vdW-DF gives Sr6Ga2O (Fm-3m) an atomic volume of 33.3 Å³/atom. r²SCAN predicts that Zr2IrCo (R-3m) has an atomic volume of 17.3 Å³/atom. PET-OMat-S (machine-learned potential) predicts that IrFe4 (I4/m, No. 87) (+1.2% (100) biaxial strain) has an atomic volume of 12.5 Å³/atom. r2SCAN+D3(BJ) gives PCl2 (P-1, No. 2) an atomic volume of 27.1 Å³/atom. HSE06 gives C4H7I2NTe2 (Cc, No. 9) an atomic volume of 19.0 Å³/atom. HSE06 gives Be2Mg5Se3Te4 (R3m, No. 160) an atomic volume of 27.1 Å³/atom. PBEsol+U predicts that VAuF6 (R-3, No. 148) has an atomic volume of 13.0 Å³/atom. r²SCAN gives CdBa2S3 (Pnma, No. 62) an atomic volume of 28.4 Å³/atom. When it is measured, the volume is 27.77 Å³/atom (diffraction). PBEsol gives FrCsPtH2 (P4/mmm) an atomic volume of 25.4 Å³/atom. PET-MAD-S 1.6 (machine-learned potential) predicts that SrGeH6 (R-3m, No. 166) has an atomic volume of 10.5 Å³/atom. MACE-MPA-0 (machine-learned potential) gives Cu5NiMn4 (P3m1, No. 156) (remark: not the ground state) an atomic volume of 11.9 Å³/atom. r²SCAN gives ScAgS2O8 (C2/m) an atomic volume of 13.6 Å³/atom. PET-OMAD-S (machine-learned potential) predicts that CuO (P4_2/mmc, No. 131) (+0.75% (110) biaxial strain) has an atomic volume of 10.7 Å³/atom. In experiments on unstrained CuO (C2/c), the volume is 9.85 Å³/atom (diffraction). optB86b-vdW gives PtCo6Ge4 (P3m1, No. 156) an atomic volume of 13.1 Å³/atom. r²SCAN predicts that ordered Ni2Si0.5Ge0.5 (Pmn2_1, No. 31) has an atomic volume of 11.1 Å³/atom. PET-MAD-S 1.6 (machine-learned potential) predicts that Mg6Cd2S5Te3 (P3m1, No. 156) has an atomic volume of 27.0 Å³/atom.